C4H9ClN2 (C2/c): theory against experiment

Volume. Calculations give 9.02 Å³/atom with r2SCAN+rVV10. In the lab it is 9.49 Å³/atom (293 K, diffraction).